Task: estimate the r2SCAN meta-GGA result for BaO12Sn4Sr3 [Pm].
Answer: D_calc 6.57 g/cm^3, formation energy ΔE_cp relative to the most competing phases 10 meV/atom and atomization energy per atom 5.19 eV atom⁻¹

Q: What does r2SCAN meta-GGA give for an O interstitial (O(i)) in orthorhombic perovskite HfO3Sr [Pnma]?
A: The binding energy of a single interstitial O atom is -1.05 eV, the relaxation volume Ω_rel of an interstitial oxygen atom is 6.4 Å3 and the change in total magnetic moment of the cell on adding one O atom is 0.00 μB.

Task: estimate the r²SCAN+rVV10 result for Bi2Rb3Tl3 [Cmcm].
Answer: cell volume per atom 39.6 A^3/atom

Task: estimate the r2SCAN meta-GGA result for the (101) face of Lu12O28Sb3Ta [C2/m].
Answer: γ_surf 1.06 J m-2

Q: What does BEEF-vdW, on RPBE's structures give for the (10-10) face of InN2Zr3 [P63/mmc]?
A: The ΔE_CO* (BEEF-vdW) is -1.43 eV.

Task: estimate the r2SCAN meta-GGA result for IrZn7Ge8As12P4 [P1].
Answer: cell volume per atom 21.9 A^3/atom

Q: What does r2SCAN meta-GGA give for the (001) face of CoGa8Sm2 [P4/mmm] (remark: on the SmGa side of (001), C next to Sm, H to Ga and Sm)?
A: The DFT-r2SCAN reaction barrier for CH4 dissociation from the adsorbed molecular precursor is 1.72 eV, the energy barrier for dissociating gaseous CH4 on the surface (r²SCAN) is 1.572 eV, the r²SCAN co-adsorption energy of adjacent CH4 fragments is 0.79 eV and the transition-state energy E_TS for dissociative adsorption of CH4 (r²SCAN) is 1.57 eV.

Q: What does r²SCAN+rVV10 give for Al4As3Sb [P-43m]?
A: The formation energy per atom is -0.48 eV atom⁻¹.

Task: estimate the r²SCAN, against HSE06's band edges result for a Cu interstitial defect (Cu(i)) in Bi12GeO20 [I23].
Answer: donor level below the CBM 0.75 eV, acceptor ionisation energy (E_A − E_V) 2.88 eV and distance of the deepest charge transition level from the closer band edge 1.32 eV

Q: What does r2SCAN meta-GGA give for N3PSi [P21]?
A: The formation energy per atom is -0.81 eV atom⁻¹.

Q: What does r2SCAN meta-GGA give for the (30-31) face of SiTiW [P-62m]?
A: The γ_surf is 2.57 J m-2.

Q: What does r²SCAN+rVV10 give for the (100) face of Ag2GeS2Se [Imm2]?
A: The IP is 5.80 eV.

Task: estimate the r2SCAN meta-GGA result for Y2TiN [Immm].
Answer: cell volume per atom 21.4 A^3/atom

Q: What does r2SCAN meta-GGA give for the (105) face of Ir2Si2Y [I4/mmm]?
A: The γ_surf is 1.90 J m-2.

Q: What does r2SCAN meta-GGA give for La2FeC [Immm]?
A: The shear modulus G is 21 GPa and the Young's modulus of elasticity is 54 GPa.

Task: estimate the r2SCAN meta-GGA result for MnCo3Ge2 [P-3m1].
Answer: shear modulus G 87 GPa and Young's modulus of elasticity 227 GPa

Task: estimate the HSE06 hybrid DFT result for Mg4O16TaTi5 [P1].
Answer: computed minimum direct energy gap 1.41 eV

Q: What does r2SCAN meta-GGA give for CuV2 [P21/m]?
A: The cell volume per atom is 12.8 A^3/atom.

Q: What does r²SCAN+rVV10 give for LiInSiSe4 [I-4]?
A: The D_calc is 4.42 g/cm^3, the formation energy ΔE_cp relative to the most competing phases is 8 meV/atom and the atomization energy per atom is 3.64 eV atom⁻¹.

Q: What does HSE06 hybrid DFT give for C2La2Se [C2/c]?
A: The formation energy per atom is -1.06 eV atom⁻¹.

Task: estimate the r2SCAN meta-GGA result for the (001) surface of monoclinic NbTe2 [C2/m].
Answer: E_vac − E_F 4.99 eV

Task: estimate the r2SCAN meta-GGA result for the (113) face of B6La3Ru8 [Fmmm].
Answer: E_vac − E_F 3.24 eV

Q: What does DD-RSH-CAM with spin-orbit coupling give for CdMg3Te4 [P-43m]?
A: The computed band gap is 3.09 eV.
In the lab, CdMg3Te4 (alloy, F-43m) shows a band gap of 2.8 eV (film).

Q: What does r2SCAN meta-GGA give for Ruddlesden–Popper O10Ru3Sr4 [Cmce] (remark: the magnetic order is undecided)?
A: The maximum local magnetic moment is 1.19 μB, the magnetization is 0.32 T, the unsigned degree of spin polarisation at E_F is 100 % and the energy gain of the FM state over the most stable alternative spin configuration is 1 meV per magnetic atom.

Q: What does HSE06 hybrid DFT give for Cu3PS2Se2 [Pmn21]?
A: The computed minimum direct energy gap is 1.58 eV and the computed SOC-corrected band gap is 1.56 eV.

Task: estimate the r2SCAN meta-GGA result for BiIn2Te3 [Immm].
Answer: incompressibility 40 GPa

Task: estimate the r2SCAN meta-GGA result for MgN2Ti [P63/mmc].
Answer: D_calc 4.25 g/cm^3, formation energy ΔE_cp relative to the most competing phases 198 meV/atom and atomization energy per atom 5.36 eV atom⁻¹

Q: What does r2SCAN meta-GGA give for the (501) face of Ag7Al3 [Pmmn]?
A: The E_vac − E_F is 4.44 eV.

Task: estimate the r²SCAN+rVV10 result for Cs2GeTe3 [C2/m].
Answer: formation energy per atom -0.80 eV atom⁻¹

Q: What does r²SCAN+rVV10 give for CuIn2Y [Cmcm]?
A: The cell volume per atom is 21.1 A^3/atom.

Task: estimate the r2SCAN meta-GGA result for Gd8GaAl7O24 [P-1].
Answer: cell volume per atom 10.5 A^3/atom

Q: What does r2SCAN meta-GGA give for Ba3Ir2O7 [I4/mmm]?
A: The shear modulus G is 61 GPa and the Young's modulus of elasticity is 161 GPa.